DFT results

Calculations on HfGeO4 (space group Pc) with SevenNet-l3i5 (machine-learned potential) (remark: without LO-TO splitting) yield a top optical phonon of 757 cm⁻¹.
With rVV10, we obtain for WMoSTe3 (space group P3m1) (+1% uniaxial strain along [1-100]) (remark: without LO-TO splitting) a top optical phonon of 358 cm⁻¹.
With PET-OMat-S (machine-learned potential), we obtain for ordered CoP₀.₅Sb₀.₅ (space group #187) (remark: without LO-TO splitting) a top optical phonon of 310 cm⁻¹.
With r²SCAN, we obtain for TiAl (space group P-6m2) (+0.8% biaxial strain in the (11-20) plane) (remark: without LO-TO splitting) a top optical phonon of 344 cm⁻¹.
Calculations on TiMo (space group Cmmm) with MACE-MPA-0 (machine-learned potential) (remark: without LO-TO splitting) yield a top optical phonon of 230 cm⁻¹.
Calculations on ordered Na₀.₅Li₂.₅P (space group #156) with PET-OMat-S+D3(BJ) (machine-learned potential) (remark: without LO-TO splitting) yield a top optical phonon of 485 cm⁻¹.
Calculations on B1 sodium bromide ((001)-plane biaxial strain: +2.4%, cell clamped out of plane) with PBE+D3(BJ) (remark: without LO-TO splitting) yield a top optical phonon of 149 cm⁻¹. When NaBr (Fm-3m) is measured, the highest zone-centre phonon is 135 cm⁻¹ (film, far-infrared transmission).
With MACE-MPA-0+D3(BJ) (machine-learned potential), we obtain for LaScO₃ (lanthanum scandium oxide) (space group #156) (remark: without LO-TO splitting) a top optical phonon of 566 cm⁻¹.
With GGA-PBE, we obtain for AuCuSnBi (space group P3m1) (-2% biaxial strain in the (11-20) plane) (remark: without LO-TO splitting) a top optical phonon of 201 cm⁻¹.
With MACE-MPA-0 (machine-learned potential), we obtain for CdIn₂HfO₆ (space group #187) (remark: without LO-TO splitting) a top optical phonon of 606 cm⁻¹.
With GGA-PBE, we obtain for rock-salt lanthanum monoarsenide (+3% isotropic strain within the (001) plane) (remark: without LO-TO splitting) a top optical phonon of 138 cm⁻¹.
Calculations on CSi₃ (space group #156) (+0.5% [0001] uniaxial strain) with GFN1-xTB (tight binding) (remark: without LO-TO splitting) yield a top optical phonon of 622 cm⁻¹.
With GFN1-xTB (tight binding), we obtain for ordered PbSe₀.₂₅S₀.₂₅Te₀.₅ (space group #123) (remark: without LO-TO splitting) a top optical phonon of 123 cm⁻¹.
With DFT-LDA, we obtain for KCu4In6 (space group P-6m2) (remark: without LO-TO splitting) a top optical phonon of 202 cm⁻¹.
With r²SCAN, we obtain for TaNb₂C₃ (space group #71) (-2% isotropic strain within the (001) plane) (remark: without LO-TO splitting) a top optical phonon of 630 cm⁻¹.
Calculations on ordered Sn₀.₂Si₀.₈C (space group #156) (-2.4% isotropic strain within the (0001) plane) with GGA-PBE (remark: without LO-TO splitting) yield a top optical phonon of 928 cm⁻¹.